B2 PdCu in Pm-3m was studied in r2SCAN, where its density equals 10.67 g/cm3, its energy above the convex hull of competing phases equals -15 meV/atom, its cohesion energy equals 4.12 eV/atom and its DOS(E_F) equals 0.55 per eV per atom.
RbCuGaAlS4 in C2/c, monoclinic was studied in HSE06, where its computed E_gap equals 2.93 eV.
Within r2SCAN, an YScN2(10-14) slab in R-3m, rhombohedral is found to have an IP of 3.42 eV.
Y3AgSiSe7 in R3 was studied in r2SCAN+rVV10, where its enthalpy of formation equals -1.41 eV/atom.
Within r2SCAN, Y2Pt2O7 in Fd-3m, cubic is found to have a cell volume per atom of 12.0 Å^3/atom.
Pt2Sn2GeTe2 in F-43m, cubic was studied in r2SCAN+rVV10, where its enthalpy of formation equals -0.22 eV/atom.
Hg2Ti4N3 in P-3m1 was studied in r2SCAN, where its cell volume per atom equals 12.8 Å^3/atom.
The (10-13) surface of PaPt3 in P63/mmc was studied in r2SCAN, where its work function Φ equals 3.97 eV.
NiCu47Ge6 in Pm, monoclinic was studied in PBEsol, where its density equals 9.12 g/cm3, its energy above the convex hull of competing phases equals 25 meV/atom and its DOS(E_F) equals 0.30 per eV per atom.
Ra2Ba2O(O2)3 in C2/m was studied in r2SCAN+rVV10, where its magnetic moment per atom equals 0.00 μB/atom.
LiSr5GdMg5O12 in P-1, triclinic was studied in r2SCAN, where its computed E_gap equals 3.89 eV.
Within r2SCAN+D4, LaSiC6 in Pmmn is found to have a magnetic moment per atom of 0.00 μB/atom.
Within HSE06, La4W5ReO24 in P1, triclinic is found to have a computed E_g (with SOC) of 2.13 eV, a density of 6.51 g/cm3 and an energy above the convex hull of competing phases of 9 meV/atom.
The (110) surface of Th3Ni3Sb4 in I-43d was studied in r2SCAN, where its non-dissociative NH3 adsorption energy with the r2SCAN functional equals -1.19 eV.
BaSiN2 in Cmce was studied in r2SCAN, where its cell volume per atom equals 15.2 Å^3/atom. When BaSiN2 (Cmce) is measured, the volume is 15.09 Å³/atom (150 K, diffraction).
BaAuBi in P63/mmc was studied in r2SCAN+rVV10, where its cell volume per atom equals 32.2 Å^3/atom. In the lab, BaAuBi (P63/mmc) shows a volume of 31.84 Å³/atom (diffraction).